Calculated properties

Ba2Ta5O9 in P4/mmm, (001) surface / RPBE / C adsorption energy (RPBE) 2.62 eV
Pa₃Si in Pm3̄m / DFT-r2SCAN / lowest E_f (antisite pair) 1.04 eV
Mg₂Al₂S₅ in P3̄m1 / r2SCAN+rVV10, with faces that a learned potential relaxed and DFT didn't / formation energy of a 5 nm nanoparticle from MLIP-relaxed slabs (no DFT relaxation) -1.397 eV atom⁻¹
InNbO4 in P2/c, (11-1) surface, slab: large / the study of adsorption in HSE06+D4 (starting from r2SCAN+rVV10's structures) / CO adsorption energy (HSE06+D4) -0.61 eV
Sc₂Rh₅Sb in Pbam / DFT-r2SCAN / calculated density 9.69 g/cm^3 / ΔE vs. competing phases -108 meV/atom / cohesive energy 5.57 eV atom⁻¹ / total density of states (TDOS) at E_F 0.54 per eV per atom
Ca₃(BO₃)₂ (0001) in R3̄c / DFT-r2SCAN / energy change upon H₂O adsorption on a metal or metalloid ion -0.82 eV / energy change upon CO adsorption on a metal or metalloid ion -0.27 eV / ΔΔE_ads(CO − H₂O) at a metal/metalloid ion site 0.54 eV
Ti₅Sn₄ in P6₃/mcm / DFT-r2SCAN / shear modulus 69 GPa / modulus of elasticity 171 GPa
Mg₁₅NiS₁₆ in Im3̄m / r2SCANh / calculated bandgap 2.96 eV
ZrPtSn in F-43m / r2SCAN+rVV10 / E_f -1.15 eV atom⁻¹
Ba₂AuInO₄ in P4/mmm / DFT-HSE06 / calculated bandgap 2.68 eV
Ba₃MgSi₂O₈ in C2/c / DFT-HSE06 / calculated lowest direct bandgap 6.61 eV
Zr₄RuPd (211) in I422 / DFT-r2SCAN / surface formation energy 1.65 J/m^2
HgCd2Se2S in Cmc21 / HSEsol / calculated bandgap 1.11 eV
TiNi₂Cu in Pmmn / r2SCAN+rVV10 / volume per atom 11.7 Å³ per atom
fergusonite LuNbO₄ in C2/c, point defect N_O / r2SCAN, against HSE06's band edges / classical carrier capture barrier ΔE_b 1.20 eV / acceptor-related photoluminescence band maximum ħω_max 2.32 eV
Ta₂Te₃ in C2/m / vdW-DF-cx / volume per atom 25.6 Å³ per atom [measured: volume = 25.83 Å³/atom (diffraction)]
DyNiSn (201) in Pnma, no spin / DFT-r2SCAN / surface formation energy 1.31 J/m^2
Ta11ReSi24 in C2 / DFT-r2SCAN / volume per atom 14.3 Å³ per atom
SrCu₂GeS₄ in I4̄2m / DFT-r2SCAN / E_f -0.90 eV atom⁻¹
CaNi₃ in P6₃/mmc / DFT-r2SCAN / volume per atom 16.5 Å³ per atom
rock-salt MgO, gap: G0W0, wavelength: 589, thickness: 500 / r2SCAN with independent particles and G0W0's gap, at 589 nm / sub-direct-gap refractive index n(589 nm) 1.64 / refractive-index anisotropy Δn at 589 nm (when below the direct energy gap) 0.000
Mg₈ZnN₆ in C2/m / DFT-r2SCAN / volume per atom 11.5 Å³ per atom
InSn₂S₄ in Cmmm / r2SCAN+rVV10 / volume per atom 23.8 Å³ per atom
LiNi₃Si in Cmcm / DFT-r2SCAN / calculated density 6.81 g/cm^3 / ΔE vs. competing phases 27 meV/atom / cohesive energy 4.40 eV atom⁻¹ / total density of states (TDOS) at E_F 0.59 per eV per atom